Calculated properties

Experimentally, C2H9N5O7 (P-1) has a volume of 8.56 Å³/atom (173 K, diffraction).
Task: estimate the r2SCAN+rVV10 result for C2H9N5O7 (P-1).
Answer: atomic volume 8.1 A^3/atom

Q: What does DFT-r2SCAN give for intermetallic Pd2CuIn (Fm-3m) (remark: elastically unstable)?
A: The elastic stiffness constant C11 is 141 GPa, the elastic stiffness constant C12 is 160 GPa and the elastic stiffness constant C44 is 75.2 GPa.

Task: estimate the DFT-r2SCAN result for northupite (C2ClMgNa3O6).
Answer: average Na Bader charge 0.89 e, average Mg Bader charge 1.78 e, average C Bader charge 2.38 e, average O Bader charge -1.39 e and average Cl Bader charge -0.87 e

Task: estimate the DFT-r2SCAN result for intermetallic Sr2NiPtIn4 (Amm2).
Answer: elastic stiffness constant C11 99.6 GPa, elastic stiffness constant C12 55.7 GPa, elastic stiffness constant C13 31.7 GPa, elastic stiffness constant C22 109 GPa, elastic stiffness constant C23 39.8 GPa and elastic stiffness constant C33 63.5 GPa

Q: What does r2SCAN+U give for FrMoF6 (francium molybdenum fluoride) (Immm)?
A: The shortest Mo–F bond length is 1.88 Å and the shortest Fr–F bond length is 3.06 Å.

Task: estimate the r2SCAN+rVV10 result for C13H11BrO2 (P2_1).
Answer: C 2p PDOS per atom integrated over occupied states 2.7, C 2p-band center vs. VBM (occupied states) -5.25 eV, H 1s PDOS per atom integrated over occupied states 0.7, H 1s-band center vs. VBM (occupied states) -5.61 eV, O 2p PDOS per atom integrated over occupied states 4.5 and O 2p-band center vs. VBM (occupied states) -4.20 eV

Q: What does DFT-r2SCAN give for Y2Sc2Sn2O (yttrium scandium tin oxide) (I4/mmm)?
A: The imaginary part of the dielectric constant due to interband transitions at 3 eV is 9.2 and the imaginary part of the dielectric constant due to interband transitions at 5 eV is 8.5.

Task: estimate the DFT-r2SCAN result for Mg3Pd3Al (R-3m).
Answer: ⟨V_Bader⟩(Mg) 6.2 Å^3, ⟨V_Bader⟩(Pd) 29.6 Å^3 and ⟨V_Bader⟩(Al) 12.2 Å^3

Q: What does r2SCAN+rVV10 give for K2CaCl4 (potassium calcium chloride) (Pbam)?
A: The atomic volume is 28.9 A^3/atom.

Task: estimate the DFT-r2SCAN result for MgMn2Se4 (Fd-3m).
Answer: total magnetic moment per atom 1.14 μ_B/atom

Task: estimate the r2SCAN+U+rVV10 result for Cs4VCl6 (cesium vanadium chloride) (P4/mnc).
Answer: enthalpy of formation -2.08 eV per atom

Task: estimate the DFT-r2SCAN result for CaGaF5 (C2/c).
Answer: enthalpy of formation -3.48 eV per atom

Task: estimate the DFT-r2SCAN result for RaRu2As2 (radium ruthenium arsenide) (I4/mmm).
Answer: shortest Ru–As bond length 2.42 Å and shortest Ra–As bond length 3.55 Å

Task: estimate the DFT-r2SCAN result for intermetallic Pd2CuZn3 (P4/mmm).
Answer: ⟨V_Bader⟩(Pd) 16.6 Å^3, ⟨V_Bader⟩(Cu) 12.8 Å^3 and ⟨V_Bader⟩(Zn) 11.5 Å^3

Task: estimate the DFT-r2SCAN result for Sc3CoAl3Ge2 (scandium cobalt aluminum germanide) (P-62m).
Answer: modulus of elasticity in shear 87.4 GPa, Young's modulus (Y) 207 GPa, Poisson ratio 0.19, crystallographic density Dx 4.62 g/cm^3, hydrostatic bulk modulus 110 GPa and universal anisotropy factor AU 0.15

Task: estimate the DFT-r2SCAN result for Hf3Au4Ge2 (hafnium gold germanide) (P-62m).
Answer: spectral reflectance R(λ) at 450 nm 52 %, spectral reflectance R(λ) at 550 nm 46 %, spectral reflectance R(λ) at 633 nm 45 % and spectral reflectance R(λ) at 650 nm 45 %

Q: What does r2SCAN+rVV10 give for K2TlYCl6 (potassium thallium yttrium chloride) (P2_1/c)?
A: The electric field gradient Vzz at Y is 1.08 ×10²¹ V/m² and the η of the EFG at Y is 0.78.

Task: estimate the r2SCAN+rVV10 result for AsCl3F6HOP (Pnma).
Answer: average H Bader charge 0.71 e, average As Bader charge 3.26 e, average P Bader charge 3.28 e, average O Bader charge -1.43 e, average Cl Bader charge -0.54 e and average F Bader charge -0.70 e

Task: estimate the r2SCAN+U shifted to the HSE06 gap result for CsNiPdF5 (cesium nickel palladium fluoride) (Imma).
Answer: direct absorption edge (α = 1 μm⁻¹) 3.23 eV, calculated absorption onset energy minus bandgap 0.28 eV, direct absorption edge (α = 10 μm⁻¹) 5.34 eV, direct absorption coefficient at 589 nm 0.00 per μm and ideal PCE at 0.5 μm absorber thickness (direct transitions only) 1.7 %

Task: estimate the r2SCAN+rVV10 result for C16H9CrMnO7 (P-1).
Answer: ⟨V_Bader⟩(Cr) 8.9 Å^3, ⟨V_Bader⟩(Mn) 8.5 Å^3, ⟨V_Bader⟩(H) 5.8 Å^3, ⟨V_Bader⟩(C) 10.2 Å^3 and ⟨V_Bader⟩(O) 19.1 Å^3

Experiment gives LaNi2Cu3 (P6/mmm) a formation enthalpy of -107.5 kJ/mol (298 K).
Task: estimate the DFT-r2SCAN result for LaNi2Cu3 (P6/mmm).
Answer: enthalpy of formation -0.20 eV per atom

Task: estimate the r2SCAN+rVV10 result for InSbSe4 (P2/m).
Answer: imaginary part of the dielectric constant due to interband transitions at 3 eV 6.1 and imaginary part of the dielectric constant due to interband transitions at 5 eV 15

Task: estimate the r2SCAN+U result for Ba2NiWO6 (Fm-3m).
Answer: enthalpy of formation -2.62 eV per atom

Q: What does DFT-r2SCAN give for Ti3CuN (Cmcm)?
A: The CIELAB lightness is 76, the CIE a* is 3, the CIELAB b* is 4 and the CIELAB chroma C* is 5.